Calculated properties

Task: estimate the PBEsol result for WMo2 [Fmmm].
Answer: longest Mo–X distance (X = first-shell neighbor) 2.720 Å

Q: What does PBE give for CoPd [R-3m] (+2% uniaxial deformation along [0001], cell otherwise fixed)?
A: The net spin moment is 1.09 μ_B/atom.
When unstrained CoPd (alloy, Fm-3m) is measured, the saturation moment per atom is 1.165 μB (magnetic induction).

Task: estimate the PBEsol result for zinc-blende SiGe [F-43m].
Answer: atomic volume 21.2 Å3/atom

Q: What does PBE0 give for GeSi3 [P3m1] (-1.2% biaxial strain in the (0001) plane)?
A: The calculated energy gap is 1.63 eV.